Simulation summary

crystal, symmetry, case, functional, remark, result, experiment
BaCuSi, P213, -, HSE06, -, DOS within ~0.4 eV of EF 0.465 states/eV per atom, -
B₅P₃AsSb, R3m, "silicon on the phosphorus site (site 3 of 3), 1 out of 12", PBEsol, -, ΔE_sub 1.06 eV, -
FeAl5, I4/mcm, "neutral Al-on-Fe antisite, 24-atom cell", PBEsol, -, DOS within ~0.4 eV of EF 0.435 states/eV per atom, -
Ge2Sb4STe7, Pm, "sheet, 1 layer", rVV10, doubtful, ionization potential (IP) 5.72 eV, -
La₂YNi (100), Pnma, 10.4 Å thin film, PBEsol, -, mean distance to the closest neighbouring atom 2.736 Å; film thickness (nucleus to nucleus) 9.321 Å; shortest interatomic contact 2.582 Å, -
Y₂HfAs₃, C2/m, -, r2SCAN, -, cell parameter a 6.919 Å; unit-cell edge length b 3.995 Å; c-axis lattice parameter 9.851 Å; density 7.087 g/cc; mean distance to the closest neighbouring atom 2.805 Å; avg. distance from As to its 6 NNs 2.833 Å, -
Ag₂HgSiSe₃Te, Cm, -, PET-OMAD-S (machine-learned potential), -, formation enthalpy -0.18 eV/atom, -
Au6Ag5In, Immm, "(001) surface, 18.2 Å film", r2SCAN, -, work function Φ 4.54 eV, -
theta-Al₂Cu, I4/mcm, -, PET-OMat-S (machine-learned potential), -, formation enthalpy -0.14 eV/atom, formation enthalpy = -9.75 kcal/mol (298 K)
Na₅HCl₄, I4/mmm, "neutral fluorine in an interstitial position, 30-atom supercell, referenced to the pure elements", N12, doubtful: it includes the strain energy of another functional's geometry, formation enthalpy -0.82 eV, -
GeAsSe, C2/m, "nanosheet, 3-layer stack", r2SCAN+D3(BJ), -, electron affinity 4.20 eV, -
ordered Sn₀.₄Ge₀.₆S₀.₂Se₀.₈, Cm, "thallium on the tin site (next to 6 Se), 1 out of 6", PBEsol, -, ΔE_sub 0.30 eV, -
delafossite silver aluminium oxide, R3̄m, "chromium on the aluminum site, 1 out of 16", EV93, -, total spin magnetic moment of the cell 3.002 μ_B; largest local magnetic moment (spin contribution) 2.817 μ_B, -
D023 zirconium trialuminide (100), -, 10.0 Å thin film, PET-OMat-S (machine-learned potential), -, specific surface energy 1.60 J m⁻², -
ordered Cd₀.₇₅Hg₀.₂₅O (010), Pmn2₁, 12.7 Å thin film, HISS, -, calculated smallest direct gap 1.602 eV, -
MgLa₃Y₂ (101), P4/mmm, 10.6 Å thin film, PBEsol, -, work function Φ 3.08 eV, -
Ti₃Nb₂Ru₅, P2/m, -, r2SCAN, -, atomic volume 14.9 Å3/atom, -
Ag₂TeI₆, P3̄1m, "nanosheet, 4-layer stack", MGGAC, -, ionization potential (IP) 6.31 eV, -
TaNiGe, P6̄2m, "neutral antisite nickel on the germanium sublattice (next to 6 Ni and 3 Ta), 27-atom supercell, referenced to the pure elements", HSE06, doubtful: it includes the strain energy of another functional's geometry, formation enthalpy 0.51 eV, -
ZrTi₆Sn₄, R3̄m, -, SG4, -, DOS within ~0.4 eV of EF 1.066 states/eV per atom, -
Zr₃In, P6₃/mmc, "thallium on the indium site (site 2 of 2), 1 out of 8", PET-OMat-S (machine-learned potential), -, ΔE_sub 0.55 eV, -
Fe4PdPt4, I4/mmm, -, HISS, "doubtful: the cells may be in different spin or electronic states, so their differences needn't come from the stated change", DOS within ~0.4 eV of EF 0.257 states/eV per atom; spin polarisation in the vicinity of the Fermi level -33.27 %; largest local magnetic moment (spin contribution) 3.579 μ_B, -
magnesium boronitride, P4/mmm, -, PET-OMat-S (machine-learned potential), -, atomic volume 10.9 Å3/atom, Mg3BN3 (P63/mmc): volume = 12.46 Å³/atom (diffraction)
Ga4AlP3Sb2, Cm, "(010) surface, 4.0 Å film", HSEsol+SOC, -, electron affinity 3.53 eV, -